{"compound": "lanthanum oxide bromide", "space_group": "P4/nmm", "system": "in the YOBr lattice", "method": "rev-vdW-DF2", "harmonic mean of the directional hole effective masses [mₑ]": 0.749}
{"compound": "ZrPd7Pt intermetallic", "space_group": "Imm2", "method": "PET-OMat-S (machine-learned potential)", "bulk elastic modulus [GPa]": 170}
{"compound": "CdHg3MgS5", "space_group": "R3m", "system": "at 1.5 GPa", "method": "SCAN", "calculated electronic band gap [eV]": 0.3}
{"compound": "Bi2Ge2O7", "space_group": "C2/m", "method": "GGA-PBEsol", "median energy of optical transitions [eV]": 6.434}
{"compound": "C3HClTe3", "space_group": "P2_1/c", "system": "at 6 gigapascals", "method": "DSH", "calculated electronic band gap [eV]": 1.1}
{"compound": "chalcopyrite silver selenogallate", "system": "at 4 gigapascals", "method": "HSE", "(V − V0)/V0 [%]": -6.066}
{"compound": "La2CoNiCu2Si4", "space_group": "P4mm", "system": "+3% biaxial strain in the (110) plane, other dimensions held", "method": "r²SCAN", "remark": "doubtful", "density of states within about 0.2 eV of the Fermi energy [states/eV per atom]": 0.517}
{"compound": "BaAgBiS3 (barium silver bismuth sulfide)", "space_group": "P2_1/m", "method": "MVS", "electron effective mass [mₑ]": 0.43}
{"compound": "CoHgC4N4Se4", "space_group": "I-4", "method": "GGA-PBEsol", "remark": "doubtful: it relaxed to a cell whose proportions differ from the given one's by over 8%", "volume [Å³ per atom]": 22, "measured": "volume 21.00 Å³/atom (213 K, diffraction)"}
{"compound": "cesium manganese triiodide", "space_group": "Pm-3m", "method": "PBEsol+U", "total magnetic moment per atom [μB/atom]": 0.0}
{"compound": "PdAuSi4 (palladium gold silicide)", "space_group": "P4/mmm", "method": "PET-OMat-S (machine-learned potential)", "volume [Å³ per atom]": 17}
{"compound": "ZrPt2Se6 (zirconium platinum selenide)", "space_group": "C2/m", "system": "(001) in-plane biaxial strain of -2.4%", "method": "HSE06+D3", "lattice parameter a [angstrom]": 13.72, "unit-cell parameter b [angstrom]": 3.631, "cell length c [angstrom]": 8.439, "D_calc [g/cm^3]": 7.851, "mean NN distance [angstrom]": 2.521, "shortest center-to-vertex distance in the Pt coordination polyhedron [angstrom]": 2.468}